La₄NiPt₃Si₄ (C2), at 1.5 GPa by r2SCAN+rVV10+SOC => volume 21 Å³ per atom
AlInN₂ (Pmc2₁) by vdW-DF3-opt2 => volume 13 Å³ per atom
BaAl₂O₄ (Ama2), -1% biaxial strain in the (001) plane by rigid-ion Morse (force field) => volume 14 Å³ per atom [experimental value: unstrained BaAl2O4 (P6322): volume 14.82 Å³/atom (diffraction)]
CrSnO₄ (Cmmm) by PET-OMat-S (machine-learned potential) => volume 11 Å³ per atom
AgAuAl₂S₄ (I4̄) by N12 => volume 20 Å³ per atom
NbIrTiAl (F4̄3m) by HISS (remark: not the ground state) => volume 15 Å³ per atom
Cu3AgCl4 (I-42m), +1.6% biaxial strain in the (001) plane by PBEsol => volume 20 Å³ per atom
LaPt₂Ag₃ (P6/mmm) by OFR2 => volume 19 Å³ per atom